r²SCAN gives Rh3Zn2Sb in P-3m1, No. 164 a volume of 14.5 Å³ per atom.
HSE predicts that MoAg in Pm-3m (remark: doubtful: it includes the strain energy of another functional's geometry) has an energy relative to the Pmma structure of 548.6 meV/atom.
PET-OMat-S (machine-learned potential) gives K3NaNb4O12 in Im-3m (-2.4% biaxial strain in the (111) plane) a volume of 12.9 Å³ per atom.
PBEsol+DMFT predicts that Cu2NiSn in P4/mmm has a theoretical band gap of 0.00 eV.
r²SCAN predicts that LiAuBr2 in R-3m, No. 166 has a volume of 26.1 Å³ per atom.
As measured, unstrained SiO2 (P42/mnm) has an optical gap of 8.75 eV (single crystal, 290 K, optical absorption threshold). DD-r2SCANH predicts that β-cristobalite silica in I-42d, No. 122 (+2.4% equibiaxial strain in (100), other strain components zero) has a theoretical smallest direct gap of 10.36 eV.
PBEsol+SOC gives MnRhAu in P4/nmm, No. 129 a magnetic moment of 1.23 μB per atom.
rVV10 gives krypton (Kr) in Im-3m, No. 229 (P = 1.5 GPa) a volume of 36.5 Å³ per atom.
GGA-PBEsol gives ScTe4 in P4/mcc a shear modulus (Hill average) of 20.41 GPa, a Young's modulus (Hill average) of 50.03 GPa, an elastic constant C11 of 82.59 GPa, an elastic constant C12 of 28.38 GPa, an elastic constant C13 of 6.91 GPa and an elastic constant C33 of 44.46 GPa.
r²SCAN gives VAg5 in P2/m, No. 10 a lattice constant a of 4.158 Å, a lattice constant b of 4.068 Å, a lattice constant c of 6.447 Å, a density of 9.495 g/cm³, a mean distance to the nearest neighbour of 2.868 Å and a β of the conventional cell of 108.8 °.
GGA-PBEsol gives CaIn2Sb in P4/mmm, No. 123 (P = 1.5 GPa) a theoretical band gap of 0.00 eV.
r²SCAN gives GaAlTe2 in I4/mcm an electron effective mass of 0.47 electron masses.
TPSS gives ZnSbAs in P213, No. 198 (P = 1 GPa) a density of states within about 0.4 eV of the Fermi level of 0.518 states/eV per atom.
MACE-MPA-0 (machine-learned potential) gives Y8FeSb3Te4 in R-3m, No. 166 a lowest optical phonon at the zone centre (negative if imaginary) of 44.69 cm⁻¹.
GGA-PBEsol predicts that SrMg2Te3 in P-3m1, No. 164 has an elastic constant C13 of 29.20 GPa, an elastic constant C33 of 79.34 GPa, an elastic constant C44 of 29.82 GPa, a median energy of the optical transitions of 4.278 eV, a Poisson's ratio (Hill average) of 0.255 and a longitudinal speed of sound in a polycrystal of 4.004 km/s.
Experiment gives Bi2Se2Te (alloy, R-3m) a band gap of 0.25 eV (ARPES at 10-80 K). HSE06+D3 gives skippenite (Bi2Se2Te) in R-3m, No. 166 a theoretical smallest direct gap of 1.365 eV and a median energy of the optical transitions of 2.980 eV.